{"compound": "NaRhBi", "space_group": "P4/nmm, #129", "method": "DFT-r2SCAN", "volume per atom [Å^3/atom]": 23.1}
{"compound": "antifluorite Na2S", "measured": "density = 1.856 g/cm³ (293 K), cohesive energy = 204.7 kcal/mol (experimental atomization energy per formula unit)", "method": "DFT-r2SCAN", "mass per unit volume [g/cc]": 1.89, "signed distance to the hull of all other phases (positive above) [meV per atom]": -608, "cohesive energy per atom [eV/atom]": 2.98}
{"compound": "2H-CuAlO2", "space_group": "P6_3/mmc, #194", "measured": "volume = 9.99 Å³/atom (diffraction)", "method": "r²SCAN+U+rVV10", "volume per atom [Å^3/atom]": 9.8}
{"compound": "Ti3Re2Ag", "space_group": "P4/mmm, #123", "method": "r²SCAN+rVV10", "mass per unit volume [g/cc]": 11.03, "signed distance to the hull of all other phases (positive above) [meV per atom]": 17, "cohesive energy per atom [eV/atom]": 5.97, "D(E_F) [per eV per atom]": 0.77}
{"compound": "AlOI", "space_group": "Pca2_1, #29", "method": "DFT-HSE06", "computed smallest direct band-gap energy E_g,dir [eV]": 2.80}
{"compound": "Sr5W3O14", "space_group": "Cc, #9", "method": "DFT-HSE06", "E_form [eV/atom]": -2.67}
{"compound": "Ba2Ge", "space_group": "Pnma, #62", "system": "(210) facet", "method": "DFT-r2SCAN", "γ_surf [J/m^2]": 0.54}
{"compound": "LiAl7Ti8N16", "space_group": "P-1, #2", "method": "DFT-r2SCAN", "elastic shear modulus [GPa]": 196, "E [GPa]": 473}
{"compound": "Cu2BeSiSe4", "space_group": "I-4, #82", "method": "DFT-r2SCAN", "volume per atom [Å^3/atom]": 19.6}
{"compound": "ordered Ba1.875Sr0.125Ti3O8", "space_group": "Cm, #8", "method": "DFT-r2SCAN", "E_form [eV/atom]": -3.34}
{"compound": "Ca2Pt6Ge", "space_group": "C2/m, #12", "method": "DFT-r2SCAN", "net magnetization [μB per atom]": 0.00}
{"compound": "CuAs2", "space_group": "C2/c, #15", "method": "DFT-r2SCAN", "volume per atom [Å^3/atom]": 18.8}